compound & symmetry & case & theory & remark & result & measured \\
\hline
Au2Co3Ta2 (0001) & R-3m, no. 166 & film thickness 6.6 Å & BEEF-vdW & - & specific surface energy 1.08 J/m² & - \\
Y2CuAs2 & P63/mmc & La substituting for Y, 1 in 12 & HSE & - & ΔE_sub 0.04 eV & - \\
BiCu2La3O8 & P4mm, no. 99 & Co_Cu defect (site 1 of 2), site fraction 1/4 & GGA-PBEsol & - & average DOS within approximately ±0.4 eV of the Fermi level 0.224 states/eV per atom; largest local spin magnetic moment μ_spin 1.889 Bohr magnetons & - \\
Al3Co & P4_2/mnm, no. 136 & - & DFT-LDA & doubtful: it includes the strain energy of another functional's geometry & enthalpy of formation -0.45 eV/atom & Al3Co (phase not stated): formation enthalpy -0.395 eV/atom (298 K) \\
MnSc3Mg2S8 & R-3m, no. 166 & Bi_Mg defect, site fraction 1/4 & GGA-PBEsol & - & ΔE_sub 2.72 eV & - \\
SrPtIn & P213 & (001) surface, 7.0 Å film & r²SCAN & - & specific surface energy 0.79 J/m² & - \\
Ga3AlN4 & R3m & neutral Al-on-Ga antisite (site 2 of 3), 32-atom cell, from the pure elements & HSE & - & energy of formation -1.87 eV & - \\
ordered AlP0.75As0.25 & Pmm2, no. 25 & neutral V_As defect, 32-site supercell & GGA-PBEsol & - & total spin moment per cell 0.926 Bohr magnetons; largest local spin magnetic moment μ_spin 0.062 Bohr magnetons & - \\
BiCuCaBaO5 & P4mm, no. 99 & K_Ca defect, site fraction 1/4 & PBEsol+DMFT & - & largest long-lived d-shell local moment in the paramagnetic state 0.010 Bohr magnetons; largest unscreened (instantaneous) d-shell local moment 0.474 Bohr magnetons & - \\
wolframite-type NbScO4 & P2/c, no. 13 & Cu_Nb defect, site fraction 1/4 & DD-r2SCANH+SOC & - & theoretical largest gap near EF 3.240 eV; theoretical highest occupied to lowest unoccupied eigenvalue gap 2.027 eV & undoped NbScO4 (monoclinic wolframite-type, P2/c): band gap 4.8 eV (powder, UV-vis diffuse reflectance) \\
K3Cl2I (11-20) & P-3m1, no. 164 & film thickness 11.4 Å & r2SCAN+D3(BJ) & - & specific surface energy 0.31 J/m² & - \\
ZrHfCSi & P4/mmm, no. 123 & - & SevenNet-0 (machine-learned potential) & - & cell volume per atom 16.7 Å³/atom & - \\
Nb2TiC2 & C2/c, no. 15 & Zr_Ti defect, site fraction 1/6 & r²SCAN & - & cell parameter a 5.416 Å; cell length b 9.435 Å; lattice constant c 5.421 Å; average distance from the impurity site to the 4 nearest atoms 2.260 Å; atomic volume change ΔΩ/Ω0 1.390 % & - \\
ZnAu8Hf2 & Immm, no. 71 & - & SevenNet-0 (machine-learned potential) & - & cell volume per atom 18.6 Å³/atom & - \\
CoIn8 & P31m & Mg substituting for In (next to 9 In), 1 in 24 & r²SCAN & - & ΔE_sub 0.07 eV & - \\
Zn6HfSc5 & Cmmm, no. 65 & - & mBEEF & - & average DOS within approximately ±0.4 eV of the Fermi level 0.769 states/eV per atom & - \\
AlGaBAs3 (100) & Imm2, no. 44 & film thickness 9.4 Å & HISS & - & theoretical Eg^dir 1.522 eV & - \\
Ti2CdMgN4 & Pc, no. 7 & - & HSE & - & average bond length from Cd to its 4 closest atoms 2.267 Å; average bond length from Mg to its 4 closest atoms 2.109 Å & - \\
Ni8PdAgSr2 & P-6m2, no. 187 & - & rSCAN & - & average DOS within approximately ±0.4 eV of the Fermi level 0.889 states/eV per atom; spin polarisation in the vicinity of the Fermi level -63.48 %; largest local spin magnetic moment μ_spin 0.662 Bohr magnetons & - \\
ordered Ge0.9Si0.1 & I-4, no. 82 & neutral Ge_Si defect, 40-atom host supercell, Si-rich regime & WC & doubtful: it includes the strain energy of another functional's geometry & energy of formation -0.05 eV & - \\
UPAs & P4/nmm & (100) surface, 9.5 Å film & GGA-PBEsol & - & specific surface energy 1.64 J/m² & - \\
Ti5WRu4 & P4/mmm & - & r²SCAN & - & cell volume per atom 14.7 Å³/atom & - \\
MoNb2N3 & P-6m2, no. 187 & O_N defect (site 2 of 3), site fraction 1/24 & r²SCAN & - & average DOS within approximately ±0.4 eV of the Fermi level 0.434 states/eV per atom & - \\
TiZr2Al4O12 & R-3, no. 148 & - & MS1 & doubtful: it includes the strain energy of another functional's geometry & energy of mixing ΔE_mix (reference states: Al4Ti3O12 and Al4Zr3O12, both in space group R-3) 33.84 meV per atom & - \\